formula	space group	case	experiment	functional	result
B11 TiCu	-	-	volume 14.22 Å³/atom (diffraction)	PBEsol	cell volume per atom 13.9 Å^3/atom
SiC3	#115	ε_biax = +1.5% in the (001) plane	-	LDA	cell volume per atom 8.1 Å^3/atom
Ag3AsSe3	#161	ε_biax = +0.5% in the (0001) plane	-	PBEsol	ε_⊥ (normal to the (0001) plane) -0.745 %
ordered NiGe0.25Si0.75	#146	-	-	PBE	ΔH_f -0.29 eV atom⁻¹